DFT results

According to r²SCAN, orthorhombic F4Li2Mg (Cmmm) (remark: without LO-TO splitting) has a highest Γ-point phonon frequency of 582 1/cm.
According to r²SCAN+rVV10, Hg(OH)F (Pmn21) (remark: without LO-TO splitting) has a highest Γ-point phonon frequency of 3365 1/cm.
According to HSE, orthorhombic BiCsNb2O7 (Pmc21) (remark: without LO-TO splitting) has a highest Γ-point phonon frequency of 973 1/cm.
According to r²SCAN, orthorhombic Na3O4V (Pmn21) (remark: without LO-TO splitting) has a highest Γ-point phonon frequency of 845 1/cm.
At the r²SCAN level, cubic AlBaH6Na (F-43m) (remark: without LO-TO splitting) shows a highest Γ-point phonon frequency of 1546 1/cm.
According to r²SCAN, rhombohedral CaN2Zr (R-3m) (remark: without LO-TO splitting) has a highest Γ-point phonon frequency of 615 1/cm.
At the r²SCAN+rVV10 level, orthorhombic Sc2Te3 (Immm) (remark: without LO-TO splitting) shows a highest Γ-point phonon frequency of 243 1/cm.
According to r²SCAN, Ruddlesden-Popper F7K3Zn2 (remark: without LO-TO splitting) has a highest Γ-point phonon frequency of 437 1/cm.
According to r²SCAN+rVV10, GeBrCl (Pnma) (remark: without LO-TO splitting) has a highest Γ-point phonon frequency of 262 1/cm.
According to HSE, KLuO2 (R-3m) (remark: without LO-TO splitting) has a highest Γ-point phonon frequency of 501 1/cm.
According to r²SCAN+rVV10, tetragonal CdGaInSe4 (I-4) (remark: without LO-TO splitting) has a highest Γ-point phonon frequency of 257 1/cm.
In the lab, MoO4Zn (P2/c) shows a highest zone-centre phonon of 878 cm⁻¹ (powder, FT-Raman). At the LDA level, monoclinic MoO4Zn (P2/c) (remark: without LO-TO splitting) shows a highest Γ-point phonon frequency of 875 1/cm.
At the r²SCAN+rVV10 level, tetragonal AlNaSe2 (I-42d) (remark: without LO-TO splitting) shows a highest Γ-point phonon frequency of 386 1/cm.
At the r²SCAN level, orthorhombic Br2ILi3 (Cmc21) (remark: without LO-TO splitting) shows a highest Γ-point phonon frequency of 339 1/cm.
At the r²SCAN+rVV10 level, monoclinic KSbSe2 (C2/c) (remark: without LO-TO splitting) shows a highest Γ-point phonon frequency of 219 1/cm.
At the r²SCAN level, rhombohedral N6Pa4S (R-3m) (remark: without LO-TO splitting) shows a highest Γ-point phonon frequency of 737 1/cm.
At the r²SCAN+rVV10 level, tetragonal BF4Rb (I-42m) (remark: without LO-TO splitting) shows a highest Γ-point phonon frequency of 1048 1/cm.
At the r²SCAN level, NaLi2(NO3)3 (C2/c) (remark: without LO-TO splitting) shows a highest Γ-point phonon frequency of 1456 1/cm.
According to r²SCAN+rVV10, Tl2ThSn2Te5 (C2/m) (remark: without LO-TO splitting) has a highest Γ-point phonon frequency of 140 1/cm.
According to r²SCAN+rVV10, monoclinic BiGaSe3 (C2/m) (remark: without LO-TO splitting) has a highest Γ-point phonon frequency of 264 1/cm.
At the r²SCAN level, LuGaF6 (Fm-3m) (remark: without LO-TO splitting) shows a highest Γ-point phonon frequency of 664 1/cm.
At the r²SCAN+rVV10 level, orthorhombic As2PtRb2 (Cmcm) (remark: without LO-TO splitting) shows a highest Γ-point phonon frequency of 292 1/cm.
According to r²SCAN, cubic K3O4V (P213) (remark: without LO-TO splitting) has a highest Γ-point phonon frequency of 876 1/cm.
At the r²SCAN level, rhombohedral F6SiSr (R-3m) (remark: without LO-TO splitting) shows a highest Γ-point phonon frequency of 727 1/cm.